DFT results

Compound & Space group & Theory & Result & expt. \\
\hline
MgO₃Si & #2 & r²SCAN & mean atomic volume 9.4 Å3/atom & MgO3Si (Pbca): volume 10.39 Å³/atom (diffraction) \\
GaGeMn₂Sc & #107 & r²SCAN & calculated bandgap energy 0.00 eV & - \\
AgBS2 & I-42d & HSE & calculated minimum direct band gap 3.14 eV & - \\
AsCd₂FSe₄ & #1 & r2SCAN+rVV10 & mean atomic volume 25.2 Å3/atom & - \\